formula  space group  functional  result  experiment
Er2Pd2Pb  P4/mbm  DFT (r2SCAN)  atomic volume 21.7 Å3/atom  volume = 21.52 Å³/atom (diffraction)
BiTaS4  C2/m  r2SCAN+rVV10  C11 41.3 GPa; C12 10.2 GPa; C13 32.3 GPa; C22 125 GPa; C23 28.2 GPa; C33 94.3 GPa  -